{"formula": "Cu2SnGeO6", "sg": "No. 25", "case": "-1.5% isotropic strain within the (001) plane", "xc": "rev-vdW-DF2", "V/N [A^3/atom]": 12}
{"formula": "CsRhS2", "sg": "R-3m", "xc": "DFT (LDA)", "V/N [A^3/atom]": 21}
{"formula": "C2H16B9N", "sg": "No. 4", "experiment": "volume 8.97 Å³/atom (293 K, diffraction)", "xc": "r2SCAN+D3(BJ)", "remark": "doubtful: the cell isn't fully relaxed", "V/N [A^3/atom]": 8}
{"formula": "MgAg2SnSe4", "sg": "I-42m", "case": "+1.5% biaxial strain in the (110) plane", "xc": "vdW-DF2", "V/N [A^3/atom]": 31}
{"formula": "Hg5SnSe5Te", "sg": "No. 25", "xc": "DFT-PBEsol", "V/N [A^3/atom]": 31}
{"formula": "Ti2Te3", "sg": "No. 148", "xc": "DFT-HSE06", "V/N [A^3/atom]": 25}
{"formula": "Zr3In", "sg": "No. 194", "experiment": "Zr3In (Pm-3m): volume 22.18 Å³/atom (diffraction)", "xc": "MACE-MPA-0 (machine-learned potential)", "V/N [A^3/atom]": 22}
{"formula": "IrCo3Ag3Cu", "sg": "P-4m2", "xc": "DFT-PBEsol", "V/N [A^3/atom]": 13}